* orthorhombic Mn3Al2B2 in #65: r²SCAN maximum local magnetic moment 2.97 Bohr magnetons, μ_0M_s 0.00 T, absolute spin polarisation at the Fermi level 0.00 %, lowest energy among non-FM spin configurations, referenced to FM -45 meV per magnetic atom
* triclinic Li2Fe2Si3O10 in #1: r²SCAN+U maximum local magnetic moment 3.92 Bohr magnetons, μ_0M_s 0.00 T, lowest energy among non-FM spin configurations, referenced to FM -15 meV per magnetic atom
* In2Cr3O8 in C2: HSE06 (remark: the magnetic order is undecided) maximum local magnetic moment 2.43 Bohr magnetons, μ_0M_s 0.00 T, lowest energy among non-FM spin configurations, referenced to FM -24 meV per magnetic atom
* orthorhombic NiRh6Ga5 in #71: r²SCAN maximum local magnetic moment 1.04 Bohr magnetons, μ_0M_s 0.00 T, absolute spin polarisation at the Fermi level 0.00 %, lowest energy among non-FM spin configurations, referenced to FM -5 meV per magnetic atom
* holmium orthoferrite (HoFeO3): r²SCAN (remark: 4f moments left out) maximum local magnetic moment 3.80 Bohr magnetons, μ_0M_s 0.00 T, lowest energy among non-FM spin configurations, referenced to FM -280 meV per magnetic atom [lab value: ordered moment 7.25 μB (for Ho, 1.25 K), saturation magnetisation 0.0091 T (orthoferrite, weak net moment)]
* orthorhombic Cu2NiO3 in #59: r²SCAN+U maximum local magnetic moment 1.66 Bohr magnetons, μ_0M_s 0.00 T, lowest energy among non-FM spin configurations, referenced to FM -81 meV per magnetic atom
* cubic FeAl12 in #204: r²SCAN maximum local magnetic moment 1.53 Bohr magnetons, μ_0M_s 0.00 T, absolute spin polarisation at the Fermi level 0.00 %, lowest energy among non-FM spin configurations, referenced to FM -46 meV per magnetic atom
* trigonal VFe4Co in #156: r²SCAN maximum local magnetic moment 2.80 Bohr magnetons, μ_0M_s 1.63 T, absolute spin polarisation at the Fermi level 12 %
* tetragonal CeNiGa6 in #123: r²SCAN (remark: the magnetic order is undecided) maximum local magnetic moment 0.98 Bohr magnetons, μ_0M_s 0.00 T, absolute spin polarisation at the Fermi level 0.00 %
* triclinic Fe38O39 in #2: r²SCAN+U maximum local magnetic moment 3.91 Bohr magnetons, μ_0M_s 0.00 T, lowest energy among non-FM spin configurations, referenced to FM -35 meV per magnetic atom
* orthorhombic BaGd2O4 in #62: HSE06 maximum local magnetic moment 6.87 Bohr magnetons, μ_0M_s 0.00 T, lowest energy among non-FM spin configurations, referenced to FM -2 meV per magnetic atom
* CaIrO3 in Cmcm: r²SCAN (remark: the magnetic order is undecided) maximum local magnetic moment 0.45 Bohr magnetons, μ_0M_s 0.21 T, absolute spin polarisation at the Fermi level 95 %, lowest energy among non-FM spin configurations, referenced to FM -2 meV per magnetic atom [lab value: saturation moment per atom 0.008 μB (polycrystal, 5 K, SQUID magnetometry)]
* rhombohedral AgCrS2 in #160: r²SCAN maximum local magnetic moment 2.76 Bohr magnetons, μ_0M_s 0.00 T, lowest energy among non-FM spin configurations, referenced to FM -3 meV per magnetic atom [lab value: ordered moment 2.66 μB (for Cr, at 1.5 K, by neutron diffraction, on a powder)]
* Sr2CoSi2O7 in P-421m: r²SCAN+U maximum local magnetic moment 2.51 Bohr magnetons, μ_0M_s 0.00 T, lowest energy among non-FM spin configurations, referenced to FM -3 meV per magnetic atom [lab value: ordered moment 2.94 μB (single crystal, for Co, 2.3 K, single-crystal neutron diffraction), saturation moment per atom 0.2917 μB (single crystal, in a saturating field, 2 K, high-field magnetization up to 32 T)]
* monoclinic LaMoO4 in #15: r²SCAN+U maximum local magnetic moment 0.48 Bohr magnetons, μ_0M_s 0.00 T, lowest energy among non-FM spin configurations, referenced to FM -2 meV per magnetic atom
* tetragonal Nb2CoB2 in #127: r²SCAN maximum local magnetic moment 1.70 Bohr magnetons, μ_0M_s 0.42 T, absolute spin polarisation at the Fermi level 6 %, lowest energy among non-FM spin configurations, referenced to FM 18 meV per magnetic atom